r2SCAN meta-GGA run on orthorhombic InGaAlSb3 (Cmc2_1, no. 36) finished: mean electron mass = 0.14 m_e
DFT (PBEsol) run on cubic MnGa (P2_13, no. 198) finished: volume = 13.0 Å³/atom
PET-MAD-S 1.6 (machine-learned potential) run on PdPtGe2 (Pmn21) finished: bulk modulus = 130 GPa
DFT (PBEsol) run on Al5P2As2Bi (R3m), -0.5% biaxial strain in the (0001) plane finished: density of states within about 0.2 eV of the Fermi level = 0.093 states/eV per atom, energy relative to the unstrained cell = 0.526 meV/atom, mean in-plane stress, positive in tension = -0.682 GPa
DFT-LDA run on trigonal CsScCdBr6 (P312, no. 149) (remark: doubtful) finished: hole mass (harmonic mean over directions) = 2.659 m_e
r2SCAN meta-GGA run on trigonal NiPtSb2 (P-3m1, no. 164) finished: density of states within about 0.4 eV of the Fermi level = 0.500 states/eV per atom
PET-OMat-S (machine-learned potential) run on cubic MgZrRhCu (F-43m, no. 216) (remark: without LO-TO splitting) finished: top optical phonon = 270 cm-1
r2SCAN meta-GGA run on tetragonal Ba2CrNbSO5 (I4mm, no. 107) (remark: not the ground state; doubtful: the cell and its end members may not have kept one structure) finished: energy of mixing from Ba2CrNbO6 and Ba2CrNbS6 in the Fm-3m structure = 144.3 meV/atom
DSH run on tetragonal BeZnTe2 (P-4m2, no. 115), +1.5% uniaxial strain along [001], other dimensions held finished: theoretical smallest direct gap = 3.036 eV
rVV10 run on hexagonal MoTe2, +2% uniaxial strain along [0001] (remark: without LO-TO splitting) finished: top optical phonon = 272 cm-1; vs experiment: unstrained MoTe2 (P63/mmc): highest zone-centre phonon = 290 cm⁻¹ (micro-Raman)
optB88-vdW run on cubic Ca3GaO (Pm-3m, no. 221) finished: volume = 21.7 Å³/atom
DFT (PBEsol) run on tetragonal Sr2AlNbO6 (I4/m, no. 87), -1.2% uniaxial strain along [110] finished: volume = 11.6 Å³/atom
PET-MAD-S 1.6 (machine-learned potential) run on alpha′-Ag3In (Pm-3m), +5.4% shear strain between [110] and [001] finished: lowest optical phonon at the zone centre (negative if imaginary) = 87.43 cm⁻¹
DFT-LDA run on rhombohedral CsRbHCl (R3m, no. 160), +0.8% biaxial strain in the (0001) plane finished: energy relative to the unstrained cell = 0.292 meV/atom, mean in-plane stress, positive in tension = 0.176 GPa
HSE06 hybrid DFT run on Hf2TaC3 (P-3m1) finished: volume = 11.9 Å³/atom
HSE06 hybrid DFT run on cubic MgZrCu4 (F-43m, no. 216) finished: bulk modulus = 112 GPa
MACE-MPA-0 (machine-learned potential) run on trigonal BaY2Se3 (P-3m1, no. 164), on the lattice of BaLa2Se3 finished: lowest optical phonon at the zone centre (negative if imaginary) = 58.98 cm⁻¹
HSE06 hybrid DFT run on hexagonal PtCdAg2 (P-6m2, no. 187) (remark: doubtful: it includes the strain energy of another functional's geometry) finished: energy of formation = -0.03 eV/atom
DFT (PBEsol) run on tetragonal ScAuAg (I4mm, no. 107), +2% uniaxial strain along [110] finished: volume = 18.1 Å³/atom
DD-RSH-CAM run on rhombohedral BaAlGaB2O7 (R3, no. 146), +2.4% uniaxial strain along [11-20] finished: theoretical smallest direct gap = 8.889 eV
PBEsol+DMFT run on tetragonal Sc2RuNi (P4/mmm, no. 123) finished: largest lasting moment of a d shell in the paramagnet = 0.042 μB, largest instantaneous moment of a d shell = 1.421 μB, mass enhancement of the quasiparticles = 1.087
r2SCAN+rVV10 run on cubic TiIr2In (Fm-3m, no. 225) (remark: doubtful: it includes the strain energy of another functional's geometry) finished: energy of formation = -0.57 eV/atom
DFT (PBEsol) run on tetragonal AgCuCdSnS4 (I-4, no. 82) finished: lowest optical phonon at the zone centre (negative if imaginary) = 44.49 cm⁻¹, mean lattice thermal conductivity at 300 K = 2.740 W/(m K), lattice thermal conductivity across the c axis at 300 K = 2.921 W/(m K), lattice thermal conductivity along the c axis at 300 K = 2.380 W/(m K), mean lattice thermal conductivity at 300 K with a single isotope of each element = 2.760 W/(m K)
DFT-LDA run on tetragonal HfPt2Zn (P4/mmm, no. 123) finished: energy of formation = -0.75 eV/atom